Simulation summary

Within HSE06, lead zirconium tin fluoride (Pb<sub>2</sub>ZrSn<sub>4</sub>F<sub>16</sub>) (C2/c) is found to have a computed smallest direct band-gap energy E<sub>g</sub>,dir of 5.21 eV.

Within HSE06, barium tantalum oxynitride (Pmc2<sub>1</sub>) is found to have a computed smallest direct band-gap energy E<sub>g</sub>,dir of 2.64 eV and a computed E<sub>gap</sub> with SO coupling of 2.52 eV. In the lab, BaTaO2N (cubic perovskite, Pm-3m) shows a band gap of 1.8 eV (powder, diffuse reflectance).

Within HSE06, scandium indium chloride (ScInCl<sub>6</sub>) (R3) is found to have a computed smallest direct band-gap energy E<sub>g</sub>,dir of 4.92 eV.

ZnIn2Se4 (P63mc) was studied in HSE06+D3, where its computed smallest direct band-gap energy E<sub>g</sub>,dir equals 0.83 eV, its theoretical density equals 5.72 g/cm^3 and its energy above the convex hull of competing phases equals 70 meV/atom. In experiments on ZnIn2Se4 (alloy, I-42m), the smallest direct gap is 1.82 eV. In experiments on ZnIn2Se4 (defect chalcopyrite, I-4), the density is 5.44 g/cm³.

AgGaGeS4 (I-4) was studied in r2SCAN+rVV10, where its computed smallest direct band-gap energy E<sub>g</sub>,dir equals 2.57 eV. As measured, AgGaGeS4 (Fdd2) has a band gap of 2.8 eV.

strontium lutetium ruthenium hydride (SrLuRuH<sub>5</sub>) (Imm2) was studied in HSE06, where its computed smallest direct band-gap energy E<sub>g</sub>,dir equals 1.10 eV.

Within HSE06, sodium hafnium selenide (Na<sub>2</sub>HfSe<sub>3</sub>) (P-31m) is found to have a computed smallest direct band-gap energy E<sub>g</sub>,dir of 2.66 eV.

Within HSE06, sodium telluride (Na<sub>4</sub>Te<sub>3</sub>) (R-3m) is found to have a computed smallest direct band-gap energy E<sub>g</sub>,dir of 1.52 eV.

BeP2N4 (R-3) was studied in HSE06, where its computed smallest direct band-gap energy E<sub>g</sub>,dir equals 5.76 eV.

Sc<sub>3</sub>PO<sub>3</sub> (P6<sub>3</sub>/mmc) was studied in r²SCAN, where its computed smallest direct band-gap energy E<sub>g</sub>,dir equals 1.28 eV.

K<sub>2</sub>ThAs<sub>2</sub>O<sub>6</sub> (R-3m) was studied in r2SCANh, where its computed smallest direct band-gap energy E<sub>g</sub>,dir equals 5.02 eV, its computed E<sub>gap</sub> with SO coupling equals 5.00 eV and its theoretical density equals 4.87 g/cm^3.

Cs<sub>2</sub>Pb<sub>2</sub>Si<sub>4</sub>O<sub>11</sub> (P-1) was studied in r²SCAN, where its computed smallest direct band-gap energy E<sub>g</sub>,dir equals 4.16 eV.

Within HSE06, GeAs<sub>2</sub>Te<sub>4</sub> (R-3m) is found to have a computed smallest direct band-gap energy E<sub>g</sub>,dir of 0.73 eV.

Within HSE06, Bi2TeCl (R-3m) is found to have a computed smallest direct band-gap energy E<sub>g</sub>,dir of 0.12 eV.

potassium aluminate (I-42d) was studied in r²SCAN, where its computed smallest direct band-gap energy E<sub>g</sub>,dir equals 4.84 eV.

LiSr2ReO6 (I4/m) was studied in HSE06, where its computed smallest direct band-gap energy E<sub>g</sub>,dir equals 3.30 eV.

Within HSE06, CaPbTi2O6 (R3) is found to have a computed smallest direct band-gap energy E<sub>g</sub>,dir of 3.67 eV.

actinium zinc oxide (Ac<sub>2</sub>ZnO<sub>4</sub>) (P4/nmm) was studied in HSE06, where its computed smallest direct band-gap energy E<sub>g</sub>,dir equals 4.28 eV.

Within HSE06, LiBi<sub>3</sub>O<sub>4</sub>Br<sub>2</sub> (Amm2) is found to have a computed smallest direct band-gap energy E<sub>g</sub>,dir of 4.00 eV.

Within HSE06, Cs<sub>2</sub>KBi intermetallic (F-43m) is found to have a computed smallest direct band-gap energy E<sub>g</sub>,dir of 1.03 eV.

Sn<sub>2</sub>(BF<sub>4</sub>)Cl<sub>3</sub> (P31m) was studied in HSE06, where its computed smallest direct band-gap energy E<sub>g</sub>,dir equals 3.54 eV.

alpha-lanthanum(III) sulfide was studied in HSE06, where its computed smallest direct band-gap energy E<sub>g</sub>,dir equals 1.73 eV. As measured, La2S3 (γ, Th3P4-defect structure, I-43d) has an optical gap of 2.9 eV.

BaCuSbSe<sub>3</sub> (Cmcm) was studied in HSE06, where its computed smallest direct band-gap energy E<sub>g</sub>,dir equals 1.31 eV and its theoretical density equals 5.95 g/cm^3.

lead(II) formate (Fmm2) was studied in r²SCAN, where its computed smallest direct band-gap energy E<sub>g</sub>,dir equals 4.33 eV.